DyB2C2 (P4/mbm): calculated and measured properties

### Volume
| source | value | notes |
|---|---|---|
| r²SCAN | 10.12 Å³/atom | calculated |
| PBEsol | 9.91 Å³/atom | calculated |
| measured | 10.11 Å³/atom | diffraction |
| measured | 10.16 Å³/atom | diffraction |